First-principles data

We ran SevenNet-l3i5 (machine-learned potential) on TaRhNi2 [P4/mmm, no. 123] and found that its V/N is 13.4 A^3/atom. We ran r2SCAN+D3(BJ)-ATM+SOC on Sc2ZnAl3 [P63/mmc] and found that its V/N is 17.4 A^3/atom. We ran GFN1-xTB (tight binding) on ordered AgCl0.75Br0.25 [I-42m, no. 121] (uniaxially strained by -1.5% along [001]) and found that its V/N is 28.6 A^3/atom. We ran PBEsol on Mg5TeSe4 [Immm] and found that its V/N is 21.3 A^3/atom. We ran r²SCAN on α-quartz GeO2 [P3121] (-1.6% uniaxial strain along [1-100]) and found that its V/N is 13.5 A^3/atom. Experimentally, unstrained GeO2 (P3221) has a volume of 13.53 Å³/atom (diffraction). We ran PBEsol on ordered Mg0.25Zn0.75O [P-4m2, no. 115] and found that its V/N is 11.8 A^3/atom. We ran PBEsol on Ag2Se [Cmcm] and found that its V/N is 18.1 A^3/atom. When Ag2Se (P212121) is measured, the volume is 19.80 Å³/atom (diffraction). When Na2TiTeO6 [R3, no. 146] is calculated with MACE-MPA-0 (machine-learned potential), the V/N is 12.9 A^3/atom. When Zr2Pt2GaAs [I-42d, no. 122] is calculated with PBEsol, the V/N is 19.3 A^3/atom. When Sc2RuNi [P4/mmm, no. 123] (at 20 GPa) is calculated with vdW-DF3-opt2, the V/N is 14.0 A^3/atom. When ordered Sn0.125Si0.875 [Amm2, no. 38] (uniaxially strained by +0.75% along [001]) is calculated with r²SCAN, the V/N is 21.8 A^3/atom. We ran SevenNet-0+D3(BJ) (machine-learned potential) on KMgPCl6 [P312, no. 149] (+2.4% isotropic strain within the (10-10) plane) and found that its V/N is 28.5 A^3/atom. When rock-salt ScP [Fm-3m, no. 225] is calculated with HSE06, the V/N is 18.7 A^3/atom. Measurements on ScP (Fm-3m) find a volume of 18.74 Å³/atom (diffraction). When Ca3ZnO4 [Cmmm] (-2.4% uniaxial strain along [001]) is calculated with optB88-vdW, the V/N is 12.8 A^3/atom. When ScCuO2 [C2/m, no. 12] is calculated with PBEsol (remark: doubtful: it relaxed to a cell whose proportions differ from the given one's by over 8%), the V/N is 12.6 A^3/atom. Experimentally, ScCuO2 (P63/mmc) has a volume of 12.79 Å³/atom (300 K, diffraction). We ran r²SCAN on Cs2CaTeS [Ima2, no. 46] and found that its V/N is 44.4 A^3/atom.